According to PBE+D3(BJ), LiBeAs (space group P4/nmm) has a formation energy of -0.50 eV/atom.
According to PET-OMat-S (machine-learned potential), Au3In2Sn (space group C2/m) has a volume of 22.7 Å³/atom.
At the CHGNet 0.3.0 (machine-learned potential) level, TiTa (space group Cmmm) (uniaxial strain ∥ [100]: -2.4%) shows a volume of 17.6 Å³/atom.
At the SevenNet-0 (machine-learned potential) level, TiTaCSi (space group R3m) shows a formation energy of -0.77 eV/atom.
According to PBEsol, RuFe3Si4 (space group R3) (+0.5% (0001) biaxial strain) has a volume of 11.4 Å³/atom.
According to PET-MAD-S 1.6+D3(BJ) (machine-learned potential), Cu2Ti3TeP6O24 (space group R3) (+3% biaxial strain in the (0001) plane) has a volume of 13.0 Å³/atom.
At the LDA level, MnAu (space group Pm-3m) (at the lattice parameters of MnHg) shows a density of states within about 0.4 eV of the Fermi level of 0.647 states/eV per atom and a largest spin moment on one atom of 3.841 μB. Experimentally, unstrained MnAu (phase not stated) has an ordered moment of 4.6 μB (for Mn, neutron diffraction).
According to GW (G0W0@LDA), tetragonal lead titanium oxide (space group P4mm) (-1.2% (100) biaxial strain) has a computed band gap of 3.48 eV.
At the r²SCAN level, ScAlN2 (space group P3m1) (uniaxial strain ∥ [0001]: +0.75%) shows a volume of 12.4 Å³/atom.
According to PBE+D3(BJ), a sheet of BiSb3Se3Te3 (+3% uniaxial strain in its plane, at right angles to a shortest lattice vector) (remark: doubtful) has an ionization energy of 5.64 eV.
According to PBE, Fe2Co3 (space group I4/mmm) has a formation energy of -0.04 eV/atom.
According to r²SCAN, BiO2 (space group P42/mnm) (+1.2% uniaxial strain along [001]) has a lattice constant a of 5.087 Å, a lattice constant c of 3.582 Å, a density of 8.634 g/cm³, a mean distance to the nearest neighbour of 2.221 Å, a shortest distance from Bi to its first shell of neighbours of 2.221 Å and a longest distance from Bi to its first shell of neighbours of 2.259 Å.
According to LDA, Zn2Hg2Se3Te (space group Pm) (+2.4% uniaxial strain along [100]) has a computed band gap of 0.00 eV.
At the PBE level, Ba4Al2TaNbO12 (space group I4/mmm) shows a formation energy of -2.91 eV/atom.
According to PBEsol, Cr2ZrTiN4 (space group Pmm2) has a net magnetic moment of 0.53 μB/atom.
According to GFN1-xTB (tight binding), In2GaP3 (space group P3m1) (+1% (0001) biaxial strain) has a volume of 25.2 Å³/atom.
At the SCAN level, SnSi4C5 (space group P3m1) (+0.5% (11-20) biaxial strain) shows a computed smallest direct gap of 2.539 eV.
According to PBE+U, RbZnCrF6 (space group Imma) has a formation energy of -2.95 eV/atom.
At the r²SCAN level, rock-salt hafnium(III) nitride shows a density of states within about 0.2 eV of the Fermi level of 0.299 states/eV per atom and a mean Fermi velocity of 11.11 10⁵ m/s.
According to MACE-MPA-0 (machine-learned potential), In3GaAs4 (space group R3m) (+1.6% (0001) biaxial strain) has a volume of 28.9 Å³/atom.
At the vdW-DF level, CaCu5-type lanthanum pentanickel shows a computed band gap of 0.00 eV. Measurements on it find a band gap of 0 eV (Haucke compound, a metal, no gap).
According to PET-OMat-S (machine-learned potential), TaNbP2 (space group Pmm2) (uniaxial strain ∥ [100]: -0.5%) has a volume of 16.0 Å³/atom.
According to PBE+D3(BJ), zirconium(IV) telluride (ZrTe2) (space group P-3m1) has a volume of 28.3 Å³/atom.
At the PBEsol level, elemental ruthenium (Ru) (space group Fm-3m) (remark: doubtful) shows a density of 12.56 g/cm³. Experimentally, Ru (P63/mmc) has a density of 12.2 g/cm³ (at STP).
According to r²SCAN, Hf2Si4C5 (space group R-3m) (remark: doubtful: it includes the strain energy of another functional's geometry) has a formation energy of -0.27 eV/atom.
At the PET-OMat-S (machine-learned potential) level, gamma-Cu3Sn (space group Fm-3m) shows a formation energy of 0.06 eV/atom. In the lab, Cu3Sn (ε) shows a formation enthalpy of -30 kJ/mol.
According to HSE06, Ba2ZrTiO6 (space group Fm-3m) (uniaxial strain ∥ [001]: -3.6%) has a computed band gap of 3.84 eV. In the lab, unstrained Ba2ZrTiO6 (alloy, Pm-3m) shows a band gap of 3.3 eV (diffuse reflectance).
According to r²SCAN, CoPtNi2Si4 (space group Pm) (uniaxial strain ∥ [001]: -1%) has a volume of 12.6 Å³/atom.
At the PET-OMAD-S (machine-learned potential) level, Zn3S2Se (space group I-4m2) (-0.5% (001) biaxial strain) shows a volume of 20.1 Å³/atom.
At the PBE+D3(BJ) level, NbSeTe (space group P3m1) (+0.75% biaxial strain in the (0001) plane) (remark: doubtful) shows a density of states within about 0.4 eV of the Fermi level of 0.751 states/eV per atom.
According to PBE, Zr10Al6O (space group P-31m) (-1.2% (11-20) biaxial strain) has a lattice constant a of 8.252 Å, a lattice constant c of 5.448 Å, a density of 5.575 g/cm³, a mean distance to the nearest neighbour of 2.617 Å, a shortest distance from Al to its first shell of neighbours of 2.844 Å and a longest distance from Al to its first shell of neighbours of 3.589 Å.
At the PBE level, Co23B3C3 (space group R3m) shows a formation energy of -0.02 eV/atom.